| crystal | symmetry | theory | formation energy per atom [eV atom⁻¹] | expt. |
|---|---|---|---|---|
| W2IrB2 | Fddd | r2SCAN | 0.57 | - |
| trigonal LuBiCl₆ | P312 | HSE06 | -1.74 | - |
| triclinic Cr₂VO₇ | P1̄ | r²SCAN+U | -2.06 | - |
| LiYZn2Si2 | P-3m1 | r2SCAN | -0.48 | - |
| cubic MoSBr | F4̄3m | r²SCAN+D4 | -0.94 | - |
| TlGeI3 | Pnma | r²SCAN+rVV10 | -0.48 | - |
| tetragonal Ra₂GaO₃Cl | P4/nmm | r2SCAN | -2.52 | - |
| orthorhombic LaNiAl₂ | Pmma | r2SCAN | -0.57 | - |
| orthorhombic Os₃Ir₂Be₃B | Amm2 | r2SCAN | -0.28 | - |
| Ba2YAuO4 | P4/mmm | r2SCAN | -2.67 | - |
| triclinic potassium biselenite | P1̄ | r²SCAN+rVV10 | -1.31 | KHSeO3 (phase not stated): formation enthalpy -773.49 kJ/mol (polycrystal, 298.15 K, solution calorimetry) |
| orthorhombic TaNiIr₂ | Pmma | r2SCAN | -0.59 | - |
| Heusler Ni₂MnGe | Fm3̄m | r2SCAN | -0.29 | - |
| LiNi2VO4 | P-1 | r²SCAN+U | -1.83 | - |
| monoclinic GdPt₅B₂ | C2/m | r2SCAN | -0.61 | - |
| cubic potassium hexafluorochromate(IV) | - | r²SCAN+U | -2.96 | - |
| monoclinic Ca₂CoAlO₅ | C2 | r²SCAN+U | -2.75 | - |
| tetragonal K₂CrCl₆ | I4/mmm | r²SCAN+U | -1.60 | - |
| orthorhombic Mg₆Sn₂Si | Immm | r2SCAN | -0.23 | - |
| ZrNiPb half-Heusler | - | r2SCAN | -0.50 | - |
| monoclinic Rb₃Pd₂Sc₃Se₁₀ | Cm | r²SCAN+rVV10 | -1.31 | - |
| monoclinic CsCaSbSe₄ | P2₁ | r²SCAN+rVV10 | -1.11 | - |
| rhombohedral Mg₃V₂O₅ | R3̄m | r2SCAN | -2.67 | - |
| rhombohedral rubidium chlorate | R3m | PBE | -0.73 | formation enthalpy -403 kJ/mol (at 298 K, from a table of recommended values) |
| tetragonal InTe | I4/mcm | PBE | -0.29 | formation enthalpy -17.2 kcal/mol (298 K) |
| monoclinic Mg₂In₂Te₂Se₃ | C2 | HSE06+D3 | -0.83 | - |
| Ruddlesden-Popper Sr3Fe2O6 | I4/mmm | r²SCAN+U+rVV10 | -2.57 | formation enthalpy -684.6 kcal/mol, or -2.699 eV/atom (298 K) |
| Ba2SrCu3O6 | C2/m | r2SCAN | -1.87 | - |
| FeCoSi | P-3m1 | r²SCAN+rVV10 | -0.37 | - |
| monoclinic Cu₂NiTiO₄ | P2/m | r²SCAN+U | -1.75 | - |
| B35 iron monogermanide | - | PBE | -0.13 | - |
| orthorhombic BaMo₃O₃N₂ | Pmna | r2SCAN | -1.67 | - |